DFT results

NbTa in Pm-3m by PBEsol → elastic constant C44 51.52 GPa, Poisson's ratio (Hill average) 0.370, longitudinal speed of sound in a polycrystal 4.573 km/s, transverse speed of sound in a polycrystal 2.077 km/s, elastic Debye temperature 268.1 K [lab value: NbTa (alloy, Im-3m): Debye temperature 260 K (calorimetric, low-temperature specific heat)]
Pt6GeSi2 in P-6 by PET-OMat-S (machine-learned potential) → elastic constant C44 63.36 GPa, Poisson's ratio (Hill average) 0.405, longitudinal speed of sound in a polycrystal 3.938 km/s, transverse speed of sound in a polycrystal 1.575 km/s, elastic Debye temperature 214.4 K
NiCuAl5 in R3m by PET-OMat-S (machine-learned potential) → elastic constant C44 25.16 GPa, Poisson's ratio (Hill average) 0.367, longitudinal speed of sound in a polycrystal 5.708 km/s, transverse speed of sound in a polycrystal 2.618 km/s, elastic Debye temperature 360.5 K
Mg3CuZn2O6 in P3m1 by MACE-MPA-0 (machine-learned potential) → elastic constant C44 36.25 GPa
copper (Cu) in Fm-3m by r2SCAN → elastic constant C44 91.58 GPa, Poisson's ratio (Hill average) 0.342, longitudinal speed of sound in a polycrystal 5.098 km/s, transverse speed of sound in a polycrystal 2.500 km/s, elastic Debye temperature 370.9 K [lab value: C44 75.3 GPa (fcc), Poisson's ratio 0.346, longitudinal speed of sound 4600 m/s (293 K), transverse speed of sound 2.27 km/s (298 K), Debye temperature 343 K (low-temperature value)]
PdSe in Fm-3m by PBEsol → elastic constant C44 5.83 GPa, Poisson's ratio (Hill average) 0.411
Hg6Se5Te in P3m1, on the lattice of Cd6Se5Te by PBE → elastic constant C44 10.43 GPa, Poisson's ratio (Hill average) 0.380, longitudinal speed of sound in a polycrystal 2.846 km/s, transverse speed of sound in a polycrystal 1.253 km/s, elastic Debye temperature 134.4 K
SnZrS2Se2 in P-3m1 by PET-OMat-S+D3(BJ) (machine-learned potential) → elastic constant C44 13.94 GPa
NiCoB2 in I-4m2 by PET-OMat-S (machine-learned potential) → elastic constant C44 130.0 GPa, Poisson's ratio (Hill average) 0.311, longitudinal speed of sound in a polycrystal 7.694 km/s, transverse speed of sound in a polycrystal 4.026 km/s, elastic Debye temperature 672.5 K
Al3As2Sb in P3m1 by PET-MAD-S 1.6 (machine-learned potential) → elastic constant C44 31.49 GPa, Poisson's ratio (Hill average) 0.262, Vickers hardness (empirical estimate) 5.214 GPa, longitudinal speed of sound in a polycrystal 5.238 km/s, transverse speed of sound in a polycrystal 2.977 km/s, elastic Debye temperature 336.8 K
Au2Ag3Zn3 in P4mm by PET-MAD-S 1.6 (machine-learned potential) → elastic constant C44 37.40 GPa
Mn3PtNi2Sb3 in P3m1 by SevenNet-0 (machine-learned potential) → elastic constant C44 22.26 GPa
Fe2Pt3Ni3 in P-4m2 by EAM (force field) → elastic constant C44 85.82 GPa, Poisson's ratio (Hill average) 0.375, longitudinal speed of sound in a polycrystal 4.226 km/s, transverse speed of sound in a polycrystal 1.888 km/s, elastic Debye temperature 275.6 K
Mg3S2Se in P3m1, 3 GPa by PET-OMat-S (machine-learned potential) → elastic constant C44 13.62 GPa, Poisson's ratio (Hill average) 0.382, longitudinal speed of sound in a polycrystal 5.711 km/s, transverse speed of sound in a polycrystal 2.497 km/s, elastic Debye temperature 294.9 K
zinc germanium nitride (ZnGeN2) in P3m1, at the lattice parameters of ZnSiN2 by PBEsol → elastic constant C44 60.28 GPa, Poisson's ratio (Hill average) 0.350, longitudinal speed of sound in a polycrystal 7.349 km/s, transverse speed of sound in a polycrystal 3.528 km/s, elastic Debye temperature 540.2 K
boron phosphide (BP) in P6_3/mmc by LDA (remark: doubtful) → elastic constant C44 9.00 GPa, Poisson's ratio (Hill average) 0.224 [lab value: BP (F-43m): Poisson's ratio 0.19]
BiSbSe3 in R3m by PBEsol+D3 → elastic constant C44 43.50 GPa
Pb4CdSe5 in I4/mmm by GFN1-xTB (tight binding) → elastic constant C44 11.65 GPa, Poisson's ratio (Hill average) 0.323
ZrNiSi2 in P4/mmm by PET-OMat-S (machine-learned potential) → elastic constant C44 63.59 GPa, Poisson's ratio (Hill average) 0.314, longitudinal speed of sound in a polycrystal 5.879 km/s, transverse speed of sound in a polycrystal 3.062 km/s, elastic Debye temperature 417.8 K
In2NP in P-4m2 by MACE-MPA-0 (machine-learned potential) → elastic constant C44 33.61 GPa
CdZnS2 in P3m1 by PET-OMat-S (machine-learned potential) → elastic constant C44 20.94 GPa
Mg4SnSiO8 in P3m1 by SevenNet-l3i5 (machine-learned potential) → elastic constant C44 35.53 GPa, Poisson's ratio (Hill average) 0.360, longitudinal speed of sound in a polycrystal 6.139 km/s, transverse speed of sound in a polycrystal 2.870 km/s, elastic Debye temperature 424.2 K
CoCu2Al in R-3m by PET-OMat-S (machine-learned potential) → elastic constant C44 47.47 GPa, Poisson's ratio (Hill average) 0.348, longitudinal speed of sound in a polycrystal 5.308 km/s, transverse speed of sound in a polycrystal 2.562 km/s, elastic Debye temperature 370.5 K
CrMoC in P3m1 by SevenNet-l3i5 (machine-learned potential) → elastic constant C44 74.87 GPa, Poisson's ratio (Hill average) 0.374, longitudinal speed of sound in a polycrystal 6.925 km/s, transverse speed of sound in a polycrystal 3.107 km/s, elastic Debye temperature 463.3 K
CoPt2Ni in I-4m2 by SevenNet-l3i5 (machine-learned potential) → elastic constant C44 110.5 GPa, Poisson's ratio (Hill average) 0.357, longitudinal speed of sound in a polycrystal 4.634 km/s, transverse speed of sound in a polycrystal 2.184 km/s, elastic Debye temperature 307.5 K
Ga7AlP2As6 in R3 by GFN1-xTB (tight binding) → elastic constant C44 36.06 GPa, Poisson's ratio (Hill average) 0.248, Vickers hardness (empirical estimate) 5.309 GPa, longitudinal speed of sound in a polycrystal 4.593 km/s, transverse speed of sound in a polycrystal 2.658 km/s, elastic Debye temperature 316.3 K
Mg2CdAsCl3 in P4/mmm by PET-OMAD-S (machine-learned potential) → elastic constant C44 26.32 GPa
Li9Ge4 in P6_3/mmc by PET-OMAD-S (machine-learned potential) → elastic constant C44 20.40 GPa, Poisson's ratio (Hill average) 0.213, longitudinal speed of sound in a polycrystal 4.771 km/s, transverse speed of sound in a polycrystal 2.882 km/s, elastic Debye temperature 382.8 K
EuNiPdAl9 in P-6m2 by SevenNet-l3i5 (machine-learned potential) → elastic constant C44 27.51 GPa, Poisson's ratio (Hill average) 0.369, longitudinal speed of sound in a polycrystal 5.226 km/s, transverse speed of sound in a polycrystal 2.384 km/s, elastic Debye temperature 304.0 K
CdHgSe2 in P-4m2 by LDA (remark: doubtful) → elastic constant C44 15.56 GPa, Poisson's ratio (Hill average) 0.415, longitudinal speed of sound in a polycrystal 3.300 km/s, transverse speed of sound in a polycrystal 1.258 km/s, elastic Debye temperature 140.2 K
Ga4Sb3Bi in P-4m2 by PBE → elastic constant C44 28.39 GPa
HfSiC2 in P63mc by PET-OMat-S+D3(BJ) (machine-learned potential) → elastic constant C44 20.80 GPa, Poisson's ratio (Hill average) 0.372, longitudinal speed of sound in a polycrystal 5.532 km/s, transverse speed of sound in a polycrystal 2.494 km/s, elastic Debye temperature 355.6 K